Task: estimate the r2SCAN+rVV10 result for rhombohedral ZnInAsSe (R3m).
Answer: net moment 0.0 μB/atom

Task: estimate the HSE06 hybrid DFT result for monoclinic ScNbO₄ (C2/c).
Answer: theoretical least direct gap 5.07 eV and theoretical band gap with spin-orbit coupling 4.93 eV
Experimentally, ScNbO4 (P2/c) has an optical gap of 4.8 eV (from a fit with excitons, not a Tauc plot, at room temperature, by diffuse reflectance, on a powder). Experimentally, ScNbO4 (monoclinic wolframite-type, P2/c) has a band gap of 4.8 eV (powder, UV-vis diffuse reflectance).

Q: What does band alignment in G0W0 (on r2SCAN's bands) give for the (001) surface of Ba3Zr2O7 (I4/mmm)?
A: The ionisation energy by G0W0 is 5.19 eV and the electron affinity by G0W0 at the most stable face is -0.02 eV.

Task: estimate the HSE06+D3 result for BiSbTe2S (R3m).
Answer: net moment 0.0 μB/atom

Task: estimate the r2SCAN+rVV10 result for rhombohedral CaIr (R3̄m).
Answer: energy of formation -0.3 eV/atom

Q: What does r2SCAN meta-GGA give for orthorhombic YNiAg (Cmcm)?
A: The energy of formation is -0.3 eV/atom.

Task: estimate the r2SCAN meta-GGA result for a (112̄)-oriented monoclinic Ta₄Nb₄Ru surface (C2/m).
Answer: work function 4.0 eV

Q: What does HSE06 hybrid DFT give for triclinic CoCu₃Si₈P₁₂ (P1)?
A: The theoretical band gap is 0.9 eV.

Q: What does r2SCAN meta-GGA give for a (113̄)-oriented monoclinic SrCaMgTeO₆ surface (Pc)?
A: The surface energy is 1.4 J/m2.

Task: estimate the r2SCAN meta-GGA result for a (110)-oriented orthorhombic NiPdSi₂ surface (Pmc2₁).
Answer: adsorption energy of H2O by r2SCAN -0.49 eV, adsorption energy of NH3 by r2SCAN -1.07 eV and adsorption energy of H2O less that of NH3 by r2SCAN 0.58 eV

Task: estimate the r2SCAN meta-GGA result for a (001)-oriented tetragonal SrMn₂As₂ surface (I4/mmm).
Answer: surface energy 0.6 J/m2

Q: What does HSE06 hybrid DFT give for tetragonal ordered Mg₀.₅Zn₀.₅S (I4̄2d)?
A: The theoretical least direct gap is 3.98 eV.